Computed values

cesium lithium aluminum fluoride (Cs2LiAlF6) in P4/mmm was studied in r2SCAN meta-GGA, where its atomic volume equals 16.0 Å3/atom.
Within r2SCAN+U, vanadium technetium oxide (V2Tc2O9) in Immm is found to have an atomic volume of 13.9 Å3/atom.
Sr8Ni intermetallic in I-4m2 was studied in r2SCAN meta-GGA, where its atomic volume equals 50.6 Å3/atom.
Within DFT (PBE), tantalum molybdenum boride (Ta2MoB2) in P4/mbm is found to have an atomic volume of 12.2 Å3/atom.
MoP2 in Cmc21 was studied in DFT (PBE), where its atomic volume equals 14.8 Å3/atom.
Within r2SCAN meta-GGA, NdFe4Sb12 skutterudite is found to have an atomic volume of 22.7 Å3/atom.
Li7Rh in P63/mmc was studied in r2SCAN meta-GGA, where its atomic volume equals 15.9 Å3/atom.
lead zirconium sulfide (Pb3ZrS2) in P-3m1 was studied in r2SCAN meta-GGA, where its atomic volume equals 27.5 Å3/atom.
Within r2SCAN+rVV10, manganese rhenium oxide (MnRe2O8) in P-3m1 is found to have an atomic volume of 15.8 Å3/atom.
cesium palladium bromide (Cs2PdBr5) in I4/mmm was studied in r2SCAN+rVV10, where its atomic volume equals 36.5 Å3/atom.
Within r2SCAN meta-GGA, zirconium platinum carbide (Zr5Pt3C) in P6_3/mcm is found to have an atomic volume of 17.8 Å3/atom.
nickel selenide (NiSe) in R3m was studied in r2SCAN meta-GGA, where its atomic volume equals 16.0 Å3/atom. Experiment gives NiSe (P63/mmc) a volume of 15.55 Å³/atom (diffraction).
Within r2SCAN+rVV10, ordered Cs0.5Na1.5O in P-3m1 is found to have an atomic volume of 18.1 Å3/atom.
USiO4 in I41/amd was studied in r2SCAN+U, where its atomic volume equals 12.8 Å3/atom. When it is measured, the volume is 12.77 Å³/atom (diffraction).
Mg(ClO4)2·4H2O in C2/m was studied in r2SCAN+D3, where its atomic volume equals 9.9 Å3/atom. As measured, Mg(ClO4)2·4H2O (C2/m) has a volume of 10.97 Å³/atom (348 K, diffraction).
Within r2SCAN meta-GGA, chromium aluminum phosphide (CrAlP2) in I-42d is found to have an atomic volume of 20.3 Å3/atom.